DFT results

PBEsol+DMFT gives InCo₂Mg [P4/mmm] a computed band-gap energy of 0.00 eV.
Experimentally, Bi2ZnBa (I4/mmm) has a band gap of 0 eV (a metal, no gap). HSE06 gives Bi₂ZnBa [I4/mmm] a computed band-gap energy of 0.00 eV.
r²SCAN gives Pt₄YCa₃ [I4/mmm] ([001] axis strained by +1.5%, remaining dimensions unchanged) a density of states within about 0.2 eV of the Fermi energy of 0.301 states/eV per atom, a strain energy E_s of 2.017 meV atom⁻¹ and an axial stress under uniaxial loading (tensile positive) of 1.977 GPa.
vdW-DF3-opt1 predicts that Zr₃Sb₄ [I4/mmm] has a computed band-gap energy of 0.00 eV.
In the lab, HgS (F-43m) shows a volume of 25.05 Å³/atom (diffraction). r²SCAN gives mercuric sulfide (HgS) [P3m1] an atomic volume of 26.2 Å³/atom.
r²SCAN predicts that BaSe₂Mo₂O₁₁ [Cmc2₁] (biaxial ε_∥ = +0.75%, (010) plane) has an effective mass of electrons of 2.19 m₀.
r²SCAN gives Mg2CdZn2Se5 [I-4m2] a computed band-gap energy of 2.12 eV.
PBEsol gives YGe₂ [P6/mmm] a formation energy of -0.57 eV per atom.